How well do first-principles methods describe cattiite (Mg3(PO4)2·22H2O)?

### Volume
| source | value | notes |
|---|---|---|
| r2SCAN+rVV10 | 8.06 Å³/atom | calculated |
| expt. | 8.44 Å³/atom | diffraction |
| expt. | 8.46 Å³/atom | diffraction |

### Density
| source | value | notes |
|---|---|---|
| r2SCAN+rVV10 | 1.72 g/cm³ | calculated |
| expt. | 1640 kg/m³, or 1.64 g/cm³ | 288 K |